Simulation summary

formula & space group & case & method & result & measured \\
\hline
Rh$_{2}$ZnGe & P4/mmm & Ir$_{Rh}$ defect, substituted fraction x = 1/16 & r2SCAN & lattice constant a 3.006 Å; lattice constant c 6.016 Å; mean distance from the doped site to its 14 nearest neighbours 2.781 Å; change in volume per atom 0.127 % & - \\
Ti2Ru3Ir3Al4 & Imm2 & - & r2SCAN & lattice constant a 4.245 Å; lattice constant b 4.269 Å; lattice constant c 18.16 Å & - \\
Cs$_{2}$Tl$_{3}$Br$_{5}$ & C2/m & - & r2SCAN & lattice constant a 17.52 Å; lattice constant b 4.780 Å; lattice constant c 12.46 Å & - \\
Sc$_{2}$Ir$_{5}$B$_{2}$Si & P4/mbm & - & r2SCAN & lattice constant a 9.190 Å; lattice constant c 3.106 Å & a = 9.227, c = 3.069 Å (diffraction) \\
Mn3ZnC2 & P63/mmc & - & PBEsol & lattice constant a 2.851 Å; lattice constant c 16.86 Å & - \\
ordered Ta$_{0.5}$Nb$_{0.5}$C & P4/nmm & Ti$_{Nb}$ defect, substituted fraction x = 1/8 & r2SCAN & lattice constant a 3.158 Å; lattice constant c 8.917 Å; mean distance from the doped site to its 6 nearest neighbours 2.209 Å; change in volume per atom -0.542 % & - \\
BaPt$_{2}$In & R$\bar{3}$m & - & r2SCAN & lattice constant a 4.663 Å; lattice constant c 16.54 Å; density 10.28 g/cm³; mean distance to the nearest neighbour 2.852 Å; shortest distance between two atoms 2.731 Å & - \\
Hf$_{6}$MnAs$_{2}$ & P$\bar{6}$2m & P$_{As}$ defect, substituted fraction x = 1/6 & r2SCAN & lattice constant a 7.349 Å; lattice constant c 3.635 Å; mean distance from the doped site to its 9 nearest neighbours 2.816 Å; change in volume per atom -0.722 % & - \\